Task: estimate the r2SCAN result for HfTeO5 (C2/c).
Answer: energy of formation -2.19 eV per atom

Q: What does r2SCAN+rVV10 give for Cu2HgSnTeSe3 (Cm)?
A: The shear modulus is 20 GPa and the Young's modulus is 55 GPa.

Q: What does r2SCAN give for a (11-1)-oriented RbAgHfTe3 surface (P21/m)?
A: The surface energy is 0.28 J/m².

Q: What does r2SCAN give for Sr2ZrPt7Ge3 (I-4m2)?
A: The energy of formation is -0.94 eV per atom.

Q: What does r2SCAN give for BeCdSi2P4 (I-4)?
A: The least Grüneisen parameter of a zone-centre line above 50 cm⁻¹ is -0.56, the highest zone-centre line's Grüneisen parameter is 1.41, the highest zone-centre line's slope with pressure is 8.09 cm⁻¹ per GPa, the highest vibration at Γ, without the longitudinal shift is 519 cm⁻¹, the highest Raman-active line's slope with pressure is 8.09 cm⁻¹ per GPa and the bulk modulus under hydrostatic pressure is 91 GPa.

Q: What does r2SCAN give for V2WCr (Immm)?
A: The net moment is 0.00 μB per atom.

Q: What does r2SCAN+rVV10 give for MgHg7Te8 (F-43m)?
A: The net moment is 0.00 μB per atom.

Task: estimate the r2SCAN result for YWN2 (Pnma).
Answer: bulk modulus 242 GPa

Task: estimate the an independent-particle absorption spectrum (r2SCAN, shifted to HSE06's gap) result for Ga2SeS (P3m1).
Answer: calculated height of the onset of absorption above the band gap 0.94 eV, birefringence at 589 nm 0.005 and refractive index at 589 nm 2.99

Q: What does r2SCAN+U give for AgCoPO4 (P-1)?
A: The shear modulus is 34 GPa and the Young's modulus is 91 GPa.

In the lab, CaWO4 (I41/a) shows a thermal conductivity of 4.6 W/(m K) (single crystal).
Task: estimate the Boltzmann equation in r2SCAN result for CaWO4 (I41/a).
Answer: share of the lattice thermal conductivity that is tunnelling between modes at 300 K by the Boltzmann equation in r2SCAN 12.77 %, ratio of the best direction's lattice thermal conductivity to the worst's at 300 K by the Boltzmann equation in r2SCAN 1.10, lattice thermal conductivity in its worst direction at 300 K by the Boltzmann equation in r2SCAN 2.66 W/(m K), mean width of the phonons, as a share of their frequency, at 300 K by the Boltzmann equation in r2SCAN 2.76 % and mean lattice thermal conductivity in r2SCAN at 300 K 2.8 W/(m K)

Task: estimate the HSE06, without spin-orbit coupling result for Dy3GaO6 (Cmc21) (remark: 4f levels left out).
Answer: calculated band gap in the photodiode 5.33 eV

Task: estimate the Boltzmann equation in r2SCAN, with Hg's mass set to 68.2 result for MgHgSi2P4 (I-4) (temperature: 300, mass of: Hg, mass: 68.2).
Answer: mean lattice thermal conductivity at 300 K by the Boltzmann equation in r2SCAN, with one element's mass changed 9.42 W/(m K), lattice thermal conductivity in its best direction at 300 K by the Boltzmann equation in r2SCAN, with one element's mass changed 9.51 W/(m K), lattice thermal conductivity in its worst direction at 300 K by the Boltzmann equation in r2SCAN, with one element's mass changed 9.25 W/(m K), ratio of the best direction's lattice thermal conductivity to the worst's at 300 K by the Boltzmann equation in r2SCAN, with one element's mass changed 1.03, mean lattice thermal conductivity with one isotope of each element at 300 K by the Boltzmann equation in r2SCAN, with one element's mass changed 9.51 W/(m K) and mean width of the phonons, as a share of their frequency, at 300 K by the Boltzmann equation in r2SCAN, with one element's mass changed 1.10 %

Task: estimate the r2SCAN result for EuGd3S4 (R-3m).
Answer: net moment 0.00 μB per atom

Q: What does PBEsol give for Sc4SiSe3 (I4/mmm)?
A: The resistivity at 300 K is 22.4 μΩ cm.

Task: estimate the Meep, on r2SCAN result for tau-boride Ti3Co20B6.
Answer: wire-grid extinction ratio at 365 nm 34.1 dB and wire-grid transmittance at 365 nm 67 %

Task: estimate the r2SCAN result for AuTa3O8 (Ibam).
Answer: shear modulus 63 GPa and Young's modulus 173 GPa

Q: What does r2SCAN give for Ca3Ru2O9 (P-1)?
A: The calculated Kane energy of the transition across the least direct gap is 0.01 eV.

Task: estimate the r2SCAN+rVV10 result for YScSb (P4/nmm) (remark: the magnetic order is undecided).
Answer: net moment 0.11 μB per atom

Q: What does r2SCAN+U give for SrFeSbO5 (C2/c)?
A: The density is 5.22 g/cm³ and the energy above competing phases is 18 meV/atom.

Task: estimate the Boltzmann equation in r2SCAN, with Cl's mass set to 88 result for Sr2(CN2)Cl2 (C2/m) (temperature: 300, mass of: Cl, mass: 88.0).
Answer: mean lattice thermal conductivity at 300 K by the Boltzmann equation in r2SCAN, with one element's mass changed 3.20 W/(m K), lattice thermal conductivity in its best direction at 300 K by the Boltzmann equation in r2SCAN, with one element's mass changed 3.61 W/(m K), lattice thermal conductivity in its worst direction at 300 K by the Boltzmann equation in r2SCAN, with one element's mass changed 2.74 W/(m K), ratio of the best direction's lattice thermal conductivity to the worst's at 300 K by the Boltzmann equation in r2SCAN, with one element's mass changed 1.32, mean lattice thermal conductivity with one isotope of each element at 300 K by the Boltzmann equation in r2SCAN, with one element's mass changed 3.25 W/(m K) and mean width of the phonons, as a share of their frequency, at 300 K by the Boltzmann equation in r2SCAN, with one element's mass changed 2.03 %

Q: What does r2SCAN+rVV10, from the optical spectrum give for RbSn2Sb2 (R-3m)?
A: The plasma energy of the free electrons is 2.26 eV.

When Y2C (R-3m) is measured, the volume is 22.71 Å³/atom (diffraction).
Q: What does r2SCAN+D4 give for Y2C electride (R-3m)?
A: The volume is 23.0 Å³ per atom.

Q: What does the bands' velocities (r2SCAN, with PBEsol's spin-orbit correction) give for PdAsTe (P213)?
A: The plasma energy in r2SCAN, with any correction for spin-orbit coupling is 4.01 eV.

Experiment gives CaSO4 (Cmcm) a volume of 12.73 Å³/atom (diffraction) and a bulk modulus of 54.9 GPa (anhydrite, single crystal, 298 K, adiabatic).
Task: estimate the AFQMC on the volume (with the RPA's size correction) result for insoluble anhydrite (CaSO4).
Answer: volume by AFQMC 12.66 Å³ per atom, correction by AFQMC to the volume 1.4 % and bulk modulus by AFQMC 71 GPa

Task: estimate the r2SCAN+rVV10 with independent particles and HSE06's gap result for RbLiBeTe2 (Cmme) (gap: HSE06, wavelength: 589, thickness: 500).
Answer: spread of the onset of absorption between polarisations 0.08 eV, absorption coefficient at 589 nm 0.00 per μm, limiting solar efficiency of a film 500 nm thick 0.5 %, electronic permittivity by independent particles 5.15 and Abbe number 14.1

Task: estimate the r2SCAN result for CsAgO (I4/mmm).
Answer: net moment 0.00 μB per atom

Q: What does r2SCAN give for Zn2SiS4 (I-4) (temperature: 300)?
A: The lattice thermal conductivity along c at 300 K by the Boltzmann equation in r2SCAN is 10.28 W/(m K).

Task: estimate the r2SCAN result for LiBa2Cu (P63/mmc).
Answer: phonon-limited resistivity at 300 K along the best direction in r2SCAN, with any correction for spin-orbit coupling 63.08 μΩ cm

Task: estimate the r2SCAN result for a (0001)-oriented LaCu3S3 surface (R-3).
Answer: surface energy 0.45 J/m²

Q: What does r2SCAN give for the (10-1) surface of Ba2NdAlO5 (P21)?
A: The surface energy is 0.88 J/m².

Q: What does r2SCAN give for NdScSb (I4/mmm)?
A: The density is 6.24 g/cm³, the energy above competing phases is -51 meV/atom and the states at Fermi level is 0.88 per eV per atom.